Computed values

* TaWMoS6 (Cm), sheet, 2 layers: r²SCAN+D3(BJ) workfunction 5.92 eV
* GaSc3O6 (R-3), neutral Sc-on-Ga antisite, 40-atom cell, from the pure elements: DFT (PBE) E_f -4.37 eV
* orthorhombic WTaGe2Si2 (010) surface (Amm2), 9.3 Å thin film: DFT (PBE) calculated band gap 0.00 eV
* monoclinic NbTaPdSe6 (Cm): PBE+D3(BJ) D(E) averaged from about 0.2 eV below to about 0.2 eV above E_F 0.191 states/eV per atom
* cubic SiGe (Fm-3m): DFT (r2SCAN) volume per atom 17.6 Å³/atom
* orthorhombic SnSiO4 (Cmmm), neutral Si monovacancy (VSi), biaxial ε_∥ = +2% on (001) ≡ {001}_tet, 24 atoms/cell, μ_i from the pure elements: DFT (r2SCAN) (remark: doubtful: it includes the strain energy of another functional's geometry) E_f 14.02 eV
* vacancy-ordered double perovskite Rb2PtBr6 (Fm-3m), neutral Br vacancy, 36-atom cell, from the pure elements: MACE-MPA-0 (machine-learned potential) E_f 1.42 eV
* ScAlAs2 (R-3m), (11-20) surface, 3.8 Å film: DFT (PBEsol) E_vac − E_CBM 3.96 eV
* lead(II) telluride, film, in (001) orientation,, thickness ≈ 10 Å, Sn substituted for the outermost Pb: DFT (LDA) ionization potential (IP) 4.55 eV
* C49 TiSi2 (Cmcm), (001) surface, 5.3 Å film: DFT (r2SCAN) D(E) averaged from about 0.2 eV below to about 0.2 eV above E_F 0.431 states/eV per atom
* anti-NiAs-type niobium mononitride (10-10) surface, 10.2 Å thin film: DFT (PBEsol) surface energy σ 2.59 J m⁻²
* D022 titanium trialuminide: DFT (PBEsol) enthalpy of formation -0.41 eV/atom [lab value: formation enthalpy -142.26 kJ/mol (298 K)]
* orthorhombic TiTa3Si8 (C222): DFT (r2SCAN) unit-cell edge length a 8.385 Å, lattice constant b 8.618 Å, lattice parameter c 4.774 Å
* trigonal Cd4As2S (11-20) surface (P3m1), 11.1 Å thin film: DFT (r2SCAN) (remark: doubtful: it includes the strain energy of another functional's geometry) surface energy σ 0.25 J m⁻²
* In (Fm-3m), (111) surface, 10.7 Å film: DFT (LDA) surface energy σ 0.44 J m⁻² [lab value: In (I4/mmm): mean surface energy 0.6 J/m²]
* δ-MoN (P63mc): DFT (PBE) unit-cell edge length a 5.747 Å, lattice parameter c 5.663 Å [lab value: a = 5.725, c = 5.608 Å (hexagonal, N superlattice)]
* Zn5Se2Te3 (R3m), (11-20) surface, 8.5 Å film: WC ionization potential (IP) 5.41 eV
* HgZn3S3Se (P3m1), Au substituting for Hg, 1 in 4: DFT (PBE) (remark: doubtful: the moment doesn't fit the electron count, so bands are partly filled on this k-mesh) net μ_spin per cell 0.556 Bohr magnetons, largest on-site spin moment 0.082 Bohr magnetons
* Ti2ZrSSe5 (P3m1), neutral Se interstitial, 36-atom cell: PBE+D3(BJ) (remark: doubtful) D(E) averaged from about 0.4 eV below to about 0.4 eV above E_F 0.349 states/eV per atom
* orthorhombic LaScO3 (Pnma), (001) surface, 8.5 Å film: DFT (PBEsol) calculated band gap 3.55 eV [lab value: bulk LaScO3 (Pnma): band gap 6.0 eV (onset of optical conductivity)]
* Ti2CrN3 (P-3m1): DFT (LDA) magnetization M 0.32 μB per atom
* rhombohedral CrTiC2 (R-3m), W substituting for Cr (WCr), 1/7 substitution: DFT (PBEsol) D(E) averaged from about 0.4 eV below to about 0.4 eV above E_F 0.493 states/eV per atom
* Sn (Fm-3m), (110) surface, 3.4 Å film: DFT (PBE) surface energy σ 0.41 J m⁻² [lab value: Sn (I41/amd): mean surface energy 0.69 J/m²]
* cubic potassium hexabromoosmate(IV): DFT (r2SCAN) unit-cell edge length a 10.35 Å [lab value: a = 10.3 Å (K2PtCl6 type)]